DFT results

When NaCl-type YSe is calculated with DFT (PBE), the volume is 24 Å³/atom. Experimentally, it has a volume of 23.19 Å³/atom (diffraction).
We ran HSE06@PBE on InAlSe3 in C2/m and found that its calculated band gap is 0.8 eV.
We ran PET-OMat-S+D3(BJ) (machine-learned potential) on Sb$_{4}$STe$_{5}$ in Pm and found that its shear modulus (Hill average) is 18.16 GPa and its Young's modulus (Hill average) is 46.52 GPa.
We ran r2SCAN meta-GGA on PbTaSe$_{2}$ in P$\bar{6}$m2 (-3% uniaxial strain along [11-20]) (remark: without LO-TO splitting) and found that its top optical phonon is 282 cm-1.